Calculated properties

Pt₂SnS₄Se₂ (No. 156) by HSE06+D3(BJ) => calculated band gap 0.78 eV
Zn₂La₂Ba (No. 65) by r²SCAN => average volume per atom 33.5 Å3/atom
CaHN (Pnma) by G0W0+BSE => real part of the complex refractive index at 589 nm with excitonic effects 2.206
Pb6SnSe7 (I4/mmm) by SevenNet-0 (machine-learned potential) (remark: without LO-TO splitting) => highest optical phonon frequency at Γ 130 cm⁻¹
Cd2Sn2P3Sb (C2), +4.5% biaxial strain in the (010) plane by HSE => calculated band gap 0.37 eV
ZnHgMgSe₃ (No. 25) by LDA (remark: doubtful: it includes the strain energy of another functional's geometry) => formation enthalpy -0.66 eV per atom
Ba2Zn2SiAl (P-6m2) by r²SCAN => average volume per atom 28.4 Å3/atom
CaLiYIn (F-43m), on the lattice of CaLiScIn by SevenNet-l3i5 (machine-learned potential) => lowest zone-center optical phonon frequency (negative if imaginary) 106.5 cm⁻¹
TlZnAs₃O₆ (No. 146) by GGA-PBEsol => lowest zone-center optical phonon frequency (negative if imaginary) 36.05 cm⁻¹, direction-averaged optical dielectric constant 4.219, long-wavelength index of refraction (isotropic average) 2.054, linear birefringence (e-ray index minus o-ray index) 0.091
Cd₄MgO₅ (No. 87) by r²SCAN => calculated E_g^dir 1.721 eV
LaOBr (No. 129), at 1 gigapascals by GGA-PBEsol => lowest zone-center optical phonon frequency (negative if imaginary) 96.40 cm⁻¹
VW₃N₄ (No. 6) by GGA-PBEsol => formation enthalpy -0.45 eV per atom
orthorhombic OsB₂ (No. 59), -1% equibiaxial strain in (001) by TPSS => calculated band gap 0.00 eV; vs observed: unstrained OsB2 (Pmmn): band gap 0 eV (a metal, no gap)
AlMo₂Ti₃ (No. 123) by GGA-PBEsol => bulk modulus K 154 GPa
MnBaSO (No. 11), +2% equibiaxial strain in (010) by HSE => maximum phonon frequency at Γ (simulation cell) 647.2 cm⁻¹, maximum local spin moment 4.062 Bohr magnetons, total energy per atom referenced to zero strain 6.876 meV per atom, average of the two in-plane principal stresses (tension taken as positive) 2.562 GPa
NbTaAsP (No. 7), +1.5% equibiaxial strain in (010) by r²SCAN => average volume per atom 17.1 Å3/atom
Cs₃BS₃ (No. 176) by MACE-MPA-0 (machine-learned potential) => elastic modulus C44 3.37 GPa, maximum phonon frequency at Γ (simulation cell) 739.2 cm⁻¹, ν_H 0.257, isotropic aggregate V_P 2.042 km/s, S-wave velocity of the polycrystalline material 1.168 km/s, elastic-constant Debye temperature T_D 103.0 K
Sn₇Se₅Te₂ (No. 166), under +4.5% shear between [112̄0] and [0001] by GGA-PBEsol (remark: without LO-TO splitting) => highest optical phonon frequency at Γ 158 cm⁻¹
RbCO3 (R-3c), on the lattice of CsCO3 by r²SCAN => lowest zone-center optical phonon frequency (negative if imaginary) 47.10 cm⁻¹
Au₄LuLa₃O₄ (No. 107) by optPBE-vdW => orientationally averaged effective hole mass (harmonic average) 0.395 m₀
MnV₃Zr₂ (No. 166) by AM05 => density of states within about 0.2 eV of the Fermi energy 1.196 states/eV per atom
Sn₃Si₇ (No. 119), at 1.5 gigapascals by PET-OMAD-S (machine-learned potential) => lowest zone-center optical phonon frequency (negative if imaginary) -27.59 cm⁻¹
CaB₂C₂ (No. 140) by GGA-PBEsol => average volume per atom 10.3 Å3/atom
AlGa₃PAs₃ (No. 38) by GGA-PBEsol => average volume per atom 22.1 Å3/atom
Mo₂ScB₄ (No. 71) by BEEF-vdW => formation enthalpy -0.68 eV per atom
Al₃AsSb₂ (No. 119), -3.6% equibiaxial strain in (001) by HSE => calculated band gap 1.45 eV
Ga₃InN₃As (No. 8), +2% equibiaxial strain in (010) by HISS => calculated band gap 0.00 eV
SnCuHf (No. 216) by PET-OMat-S (machine-learned potential) => polycrystalline shear modulus in the Voigt-Reuss-Hill approximation 51.63 GPa, modulus of elasticity (Hill average) 132.7 GPa, elastic modulus C11 175.7 GPa, elastic modulus C12 66.62 GPa, elastic modulus C44 49.78 GPa, ν_H 0.285
Sr2PbS4 (P21/m) by PET-MAD-S 1.6 (machine-learned potential) => average volume per atom 28.0 Å3/atom
Nb₅Ta (No. 65), fixed TaMo₅ cell by HSE (remark: without LO-TO splitting) => highest optical phonon frequency at Γ 261 cm⁻¹
K₂BrCl (No. 187) by r2SCAN+D4 => static dielectric constant κ 3.8
Cu₂GeO₂ (No. 15) by GGA-PBEsol (remark: doubtful) => orientationally averaged effective hole mass (harmonic average) 1.319 m₀